- ReCoB₂ (space group Amm2, No. 38): DFT (r2SCAN) D(E) averaged from about 0.2 eV below to about 0.2 eV above E_F 0.522 states/eV per atom, average Fermi velocity 2.986 10⁵ m/s
- Na₃VH₆ (space group R-3, No. 148), cell parameters taken from Na₃CrH₆: DFT (r2SCAN) (remark: doubtful: the run may have ended in a false, metastable or unconverged electronic or spin state) lowest Γ-point phonon frequency excluding acoustic modes (imaginary reported as negative) -1510 cm-1
- Ru₂Rh (space group P-6m2, No. 187): PET-OMat-S (machine-learned potential) ΔH_f 0.01 eV atom⁻¹
- BeCd₃Te₄ (space group R3m, No. 160): DFT (r2SCAN) average volume per atom 32.1 Å3/atom
- TiCuB (space group Cmcm, No. 63): DFT (LDA) average volume per atom 10.3 Å3/atom
- KMg₄Bi₃ (space group R-3m, No. 166): hybrid DFT (HSE06) average volume per atom 32.3 Å3/atom
- YAu₄Ag₂ (space group I4/mmm, No. 139): DFT (LDA) ΔH_f -0.39 eV atom⁻¹
- Ga₃In₂P₄Sb (space group Imm2, No. 44): PET-MAD-S 1.6 (machine-learned potential) lowest Γ-point phonon frequency excluding acoustic modes (imaginary reported as negative) 44.05 cm-1
- MoTiSiGe₃ (space group C2, No. 5): DFT-PBEsol Debye temperature Θ_D from the average sound velocity 496.4 K
- NbNiSi (space group I4/mmm, No. 139): DFT (LDA) (remark: doubtful: it includes the strain energy of another functional's geometry) ΔH_f -0.74 eV atom⁻¹
- SrRhF₆ (space group R-3, No. 148), cell parameters taken from CaRhF₆: DFT (r2SCAN) mean nearest-neighbour (NN) spacing 1.977 Å, ⟨d_NN⟩ (Sr site, 6-fold coordination) 2.436 Å
- zinc-blende MgSe (space group F-43m), +3% biaxial strain in the (110) plane: rSCAN calculated band gap 2.90 eV; vs lab value: unstrained MgSe (zincblende, F-43m): band gap 4.0 eV
- Cd₅ZnSSe₅ (space group R3, No. 146), under biaxial strain of +1% in the (0001) plane: hybrid DFT (HSE06) average volume per atom 27.7 Å3/atom
- layered perovskite Sr₂TiO₄: rigid-ion Morse (force field) (remark: without LO-TO splitting) top zone-centre optical mode 691 cm-1; vs lab value: highest zone-centre phonon 578 cm⁻¹ (powder, Raman)
- Mg2Hg5Te7 (space group R3m): r²SCAN+rVV10 (remark: doubtful: it includes the strain energy of another functional's geometry) ΔH_f -0.40 eV atom⁻¹
- WSTe (space group R3m, No. 160), under biaxial strain of -1.5% in the (0001) plane: PET-MAD-S 1.6+D3(BJ) (machine-learned potential) average volume per atom 20.7 Å3/atom
- ZnHg₄Te₅ (space group R3m, No. 160): DFT-PBEsol average volume per atom 33.2 Å3/atom
- TaGe₂ (space group I4/mcm, No. 140): TPSS ΔH_f -0.05 eV atom⁻¹
- Ba₂ZrTiO₆ (space group Fm-3m, No. 225), uniaxial strain ∥ [111]: -1.5%: DFT-PBEsol lowest Γ-point phonon frequency excluding acoustic modes (imaginary reported as negative) 99.74 cm-1, average high-frequency dielectric constant 5.670, mean long-wavelength refractive index 2.381, optical anisotropy Δn (n_e − n_o) -0.011
- 2H-InCuO2 (space group P63/mmc): PET-OMAD-S+D3(BJ) (machine-learned potential) average volume per atom 13.4 Å3/atom; vs lab value: InCuO2 (R-3m): volume 13.60 Å³/atom (diffraction)
- Nb10CoRh (space group C2/m): SevenNet-l3i5 (machine-learned potential) (remark: doubtful: the cell and its end members may not have kept one structure) ΔH_mix relative to Nb₅Rh (Cmmm) and Nb₅Co (Cmmm) 6.480 meV/atom
- TiSnSe₄ (space group C2/m, No. 12), under biaxial strain of +2.4% in the (100) plane: HSE06+D3(BJ) D(E) averaged from about 0.2 eV below to about 0.2 eV above E_F 0.136 states/eV per atom, strain energy 10.68 meV/atom, average in-plane stress (σ_xx + σ_yy)/2 (tensile > 0) 2.977 GPa
- Hf₂NbCN₂ (space group I4/mmm, No. 139): DFT (r2SCAN) crystal density 11.73 g/cm3, mean nearest-neighbour (NN) spacing 2.228 Å, lattice parameter along the a axis 3.177 Å, c-axis lattice parameter 13.74 Å, ⟨d_NN⟩ (Nb site, 6-fold coordination) 2.278 Å
- HfS (space group F-43m): MACE-MPA-0 (machine-learned potential) total-energy difference E − E_P-6m2 576.4 meV/atom
- YNi2SiP (space group Fmm2): DFT-PBEsol average volume per atom 14.0 Å3/atom
- YSc₂InN₄ (space group I-4m2, No. 119): PBEsol on HSE06 bands + spin-orbit coupling hole drift mobility μ_p (⊥ c, T = 300 K) 162.1 cm²/Vs, mobility of holes in the c direction at 300 K 9.265 cm²/Vs, μ_h (strain-plane average, 300 K) 162.1 cm²/Vs, 300 K hole mobility in the direction normal to the strained plane 9.265 cm²/Vs
- MgZn4SeTe4 (space group R3m), at 2 GPa: DFT-PBEsol lowest Γ-point phonon frequency excluding acoustic modes (imaginary reported as negative) 23.41 cm-1
- ZrV₅C₆ (space group P4/mmm, No. 123): DFT-PBEsol crystal density 6.112 g/cm3, mean nearest-neighbour (NN) spacing 2.039 Å, lattice parameter along the a axis 3.001 Å, c-axis lattice parameter 12.61 Å, ⟨d_NN⟩ (V site, 6-fold coordination) 2.105 Å
- ZrAuCd₄ (space group P6/mmm, No. 191): DFT (r2SCAN) ΔH_f -0.11 eV atom⁻¹
- Cd₃HgZn₂S₆ (space group P3m1, No. 156): DFT (r2SCAN) directionally averaged hole effective mass (harmonic mean) 0.449 mₑ
- LaCuIn₃ (space group Fmm2, No. 42): DFT-PBEsol average volume per atom 23.2 Å3/atom
- Zr6InZn (space group Pm-3): DFT (r2SCAN) crystal density 7.001 g/cm3, mean nearest-neighbour (NN) spacing 2.836 Å, lattice parameter along the a axis 5.567 Å, ⟨d_NN⟩ (Zn site, 12-fold coordination) 3.103 Å